DFT results

The point defect $\mathrm{Sn_{In}}$ (site 1 of 2) in tetragonal Au$_{12}$CuIn$_3$ (P4/mmm, tetragonal) (on 1 of 6 sublattice sites) was studied in DFT (r2SCAN), where its density of states within about 0.4 eV of the Fermi level equals 0.313 states/eV per atom.
The point defect $\mathrm{Sb_{Te}}$ (4-fold site) in trigonal Cr$_4$VTe$_8$ (P$\bar{3}$m1, trigonal) (on 1 of 16 sublattice sites) was studied in DFT (r2SCAN), where its density of states within about 0.4 eV of the Fermi level equals 0.425 states/eV per atom, its spin polarisation near the Fermi level equals 50.82 %, its net spin moment of the cell equals 26.13 μB and its largest spin moment on one atom equals 3.208 μB.
orthorhombic Sr$_2$CaP$_4$ (010) (Fdd2, orthorhombic) (thickness t = 12.8 Å) was studied in SCAN (remark: doubtful: it includes the strain energy of another functional's geometry), where its surface energy equals 0.6 J/m².
The point defect $\mathrm{H_{i}}^{0}$ in hexagonal K$_2$Mo$_3$As$_3$ (P$\bar{6}$m2, hexagonal) (32 atoms per supercell) was studied in DFT-PBEsol, where its density of states within about 0.4 eV of the Fermi level equals 0.461 states/eV per atom.
Ag substituting for Pd in ScPdP (P31m) (1 in 9) was studied in rMS-RPBEl (remark: doubtful: it includes the strain energy of another functional's geometry), where its substitution energy equals 1.4 eV.
tetragonal RhCo$_2$Pt (100) (I$\bar{4}$m2, tetragonal) (thickness t = 5.5 Å) was studied in optB88-vdW, where its theoretical band gap equals 0.0 eV.
Within hybrid DFT (HSE06), trigonal RbGeSbBr$_6$ (P312, trigonal) is found to have a theoretical widest gap near the Fermi level of 3.389 eV and a theoretical gap between filled and empty levels of 3.389 eV.
tetragonal Ca$_2$LaY (110) (P4mm, tetragonal) (thickness t = 7.9 Å) was studied in MS-PBEl, where its work function equals 2.7 eV.
Within r2SCAN+D3(BJ)-ATM, Se substituting for O (4-fold site) in CaGeO3 perovskite (Pnma) (1 in 24) is found to have a substitution energy of 6.4 eV.
Within DFT (r2SCAN), hexagonal HfMoN$_2$ (11$\bar{2}$0) (P$\bar{6}$m2, hexagonal) (thickness t = 4.4 Å) is found to have a mean distance to the nearest neighbour of 2.099 Å, a distance between the film's outermost nuclei of 2.975 Å and a shortest distance between two atoms of 2.038 Å.
orthorhombic TiB (100) (Cmcm, orthorhombic) (thickness t = 6.5 Å) was studied in PET-MAD-S 1.6 (machine-learned potential), where its surface energy equals 3.7 J/m².
Ag substituting for Cu in VAu6Cu (Pmmm) (1 in 4) was studied in hybrid DFT (HSE06) (remark: doubtful: it includes the strain energy of another functional's geometry), where its substitution energy equals -0.1 eV.
tetragonal RuNi$_4$Al$_5$ (P4/m, tetragonal) was studied in DFT-PBEsol, where its density of states within about 0.2 eV of the Fermi level equals 0.451 states/eV per atom, its shear modulus (Hill average) equals 85.78 GPa, its Young's modulus (Hill average) equals 222.2 GPa, its elastic constant C11 equals 292.3 GPa, its elastic constant C12 equals 105.4 GPa and its elastic constant C13 equals 144.1 GPa.
tetragonal Pt$_5$NiGeSi$_2$ (100) (I$\bar{4}$m2, tetragonal) (thickness t = 7.8 Å) was studied in DFT (r2SCAN), where its mean distance to the nearest neighbour equals 2.395 Å, its distance between the film's outermost nuclei equals 6.831 Å and its shortest distance between two atoms equals 2.326 Å.
ZnSiO$_3$ ilmenite was studied in mBEEF, where its theoretical widest gap near the Fermi level equals 4.790 eV and its theoretical gap between filled and empty levels equals 4.790 eV.
monoclinic Mg$_2$ZnTe$_3$ (010) (Cc, monoclinic) (thickness t = 6.7 Å) was studied in DFT (r2SCAN), where its theoretical smallest direct gap equals 2.464 eV.
tetragonal YPt$_2$Cu (I4/mmm, tetragonal) was studied in BEEF-vdW, where its density of states within about 0.4 eV of the Fermi level equals 0.340 states/eV per atom.
Within HSEsol, tetragonal In$_4$GaP$_5$ (100) (I$\bar{4}$m2, tetragonal) (thickness t = 4.1 Å) (remark: doubtful: it includes the strain energy of another functional's geometry) is found to have a surface energy of 0.6 J/m².
Cr substituting for Mo in A15 Mo3Al (Pm-3n) (1 in 24) was studied in DFT (r2SCAN), where its lattice constant a equals 4.933 Å, its mean distance from the doped site to its 14 nearest neighbours equals 2.847 Å and its change in volume per atom equals -0.780 %.
tetragonal Ga$_4$AsP$_2$Bi (P$\bar{4}$2m, tetragonal) was studied in GW (G0W0 from r2SCAN), where its theoretical band gap equals 0.5 eV.
tetragonal NbRh$_5$In$_4$ (101) (P4/mmm, tetragonal) (thickness t = 11.9 Å) was studied in DFT (r2SCAN), where its density of states within about 0.2 eV of the Fermi level equals 0.523 states/eV per atom.
Within DFT-PBEsol, the (010) surface of CrRu5 (Cm) (4.0 Å film) is found to have a density of states within about 0.2 eV of the Fermi level of 1.231 states/eV per atom.
Within DFT-PBEsol, Hg substituting for Zn (next to 4 Ir and 6 Zn) in LaIr4Zn8 (C2/m) (1 in 16) is found to have a density of states within about 0.4 eV of the Fermi level of 0.440 states/eV per atom.
Within PET-OMat-S (machine-learned potential), hcp Hf (P6$_3$/mmc, hexagonal) is found to have a volume of 22 Å³ per atom. When Hf (P63/mmc) is measured, the volume is 22.35 Å³/atom (diffraction).